DFT results

Compound, Space group, Case, experimental value, Functional, Result
defect stannite cadmium indium telluride, -, -, "CdIn2Te4 (I-4): band gap = 1.15 eV (293 K, indirect, unpolarized, optical absorption)", r²SCAN+rVV10, calculated band gap 1.01 eV
cesium hydrosulfide, P4/nmm, -, -, HSE06, calculated band gap 4.04 eV
ReOF2, Cc, -, -, r2SCAN, formation energy -1.94 eV per atom
bismuth cobaltite, Pnma, -, -, r²SCAN+U, magnetic moment 0.00 μB per atom
U2CoOs, C2, no spin, -, r2SCAN, shear modulus 46.4 GPa; Young's modulus 130 GPa
Zn2HfTiN4, Pc, -, -, HSE06, calculated least direct gap 2.86 eV; density 7.53 g/cm³; energy above competing phases 33 meV/atom
FePO4, Cc, -, "FePO4 (Pnma): ordered moment = 4.15 μB (for Fe, at 2 K, by neutron diffraction, on a powder)", r²SCAN+U, largest atomic moment 3.86 μB; magnetisation 0.00 T; lead of parallel spins over the best other order -15 meV per magnetic atom
magnesium indium selenide, P21/m, -, -, r2SCAN, calculated band gap 1.51 eV
Cu2CoCrO4, P-3m1, -, -, r²SCAN+U, largest atomic moment 2.40 μB; magnetisation 0.00 T; lead of parallel spins over the best other order -33 meV per magnetic atom
sodium orthosilicate, P-1, -, volume = 12.71 Å³/atom (diffraction), PBE, volume 13.2 Å³ per atom
Mn4Al3Si5, P4mm, "double counting: fixed, kelvin: 600", -, PBEsol+DMFT at 600 K with a fixed double counting, "magnetic ions' share of the states at the poorer edge of the gap by DMFT, taken as 0 if there is no gap or a wide band sets it 0.0 %; mean lasting moment of the Mn atoms by DMFT 0.4 μB"
Pb2BiVO6, Cmc21, -, -, r2SCAN, magnetic moment 0.00 μB per atom
MgNiO2, P4/mmm, -, -, HSE06+D3, volume 8.9 Å³ per atom
Ga2V3O8, C2/m, -, -, r²SCAN+U, density 4.75 g/cm³; energy above competing phases 2 meV/atom
C6O6N3I3, C2/c, -, -, r²SCAN+D4, formation energy 0.13 eV per atom
cesium hafnium chloride, P-3m1, -, "Cs2HfCl6 (Fm-3m): optical gap = 5.6 eV (powder, photoluminescence excitation maximum of the intrinsic 375 nm emission), density = 3.9 g/cm³ (single crystal)", HSEsol, calculated least direct gap 5.54 eV; density 4.00 g/cm³; energy above competing phases 13 meV/atom
lanthanum cobalt manganite, P21/c, -, -, "r²SCAN+U fit to orders, mean field", mean-field Curie temperature by the fit to orders 380 K
LaFe3Si, P4/nmm, -, -, PBE, magnetic moment 0.00 μB per atom
cesium hexafluoroosmate(IV), P-3m1, -, -, r²SCAN+rVV10, volume 18.0 Å³ per atom
BaMg(SO4)2, C2/m, -, -, PBE, formation energy -2.08 eV per atom
CsNbCl3, P63/mmc, -, -, PBE, density 3.75 g/cm³; energy above competing phases 170 meV/atom; cohesive energy 3.83 eV/atom
TiCoBi, F-43m, -, -, r2SCAN, volume 17.9 Å³ per atom
LiFePO5, C2/m, -, -, r²SCAN+U, largest atomic moment 3.73 μB; magnetisation 0.00 T; lead of parallel spins over the best other order -61 meV per magnetic atom
Re2CoB2, Immm, -, -, r2SCAN, density 15.35 g/cm³; cohesive energy 6.68 eV/atom; states at Fermi level 0.54 per eV per atom